{"compound": "Ca4As2Se", "space_group": "P-6m2", "method": "optB88-vdW", "V/N [Å³ per atom]": 36.9}
{"compound": "KCuTiN2", "space_group": "P-4m2, no. 115", "method": "RPBE", "CBM effective mass [mₑ]": 0.91}
{"compound": "Ta2MoCo9", "space_group": "R-3m", "method": "PET-OMat-S (machine-learned potential)", "V/N [Å³ per atom]": 11.8}
{"compound": "InGaSe2Te", "space_group": "R3m", "system": "at 2 GPa", "method": "PBE+D3(BJ)", "electronic density of states near the Fermi level (within about 0.2 eV) [states/eV per atom]": 0.251}
{"compound": "NaCsSe", "space_group": "P4/nmm, no. 129", "method": "WC", "lowest optical phonon frequency at Γ (imaginary shown as negative) [cm^-1]": -79.96}
{"compound": "M-type lutetium orthotantalate", "space_group": "C2/c, no. 15", "system": "biaxially strained by -0.5% in the (010) plane", "method": "DFT (PBE)", "first-shell Lu bond distance (max.) [Å]": 2.430, "(010) out-of-plane strain [%]": 0.377}
{"compound": "β-Sn", "space_group": "I41/amd", "method": "GFN1-xTB (tight binding)", "V/N [Å³ per atom]": 22.2, "measured": "volume = 27.05 Å³/atom (diffraction)"}
{"compound": "Mn2PtNi5", "space_group": "P4/mmm, no. 123", "method": "BLYP", "electronic density of states near the Fermi level (within about 0.2 eV) [states/eV per atom]": 0.946, "spin polarization around the Fermi energy [%]": 8.65, "highest spin magnetic moment among all atomic sites [μ_B]": 3.179}
{"compound": "bcc gold", "method": "DFT (r2SCAN)", "average v_F [10⁵ m/s]": 14.88, "c11 [GPa]": 145.2, "c12 [GPa]": 155.7, "c44 [GPa]": 59.12}
{"compound": "Ga4Al3As6Sb", "space_group": "I-4m2, no. 119", "method": "PBE+D3", "V/N [Å³ per atom]": 24.3}
{"compound": "Hf2Zr2Se4Te3S", "system": "freestanding sheet, uniaxial strain ε_xx = +2%, x ∥ shortest lattice vector", "method": "rSCAN", "ionisation energy [eV]": 5.36}
{"compound": "W2MoS6", "system": "sheet, +2.4% uniaxial strain in its plane, at right angles to a shortest lattice vector, other dimensions held", "method": "DFT (PBEsol)", "average nearest-neighbor distance [Å]": 2.399, "vertical distance between the top and bottom atoms [Å]": 3.108, "minimum distance from S to its nearest neighbors [Å]": 2.396, "first-shell S bond distance (max.) [Å]": 2.419}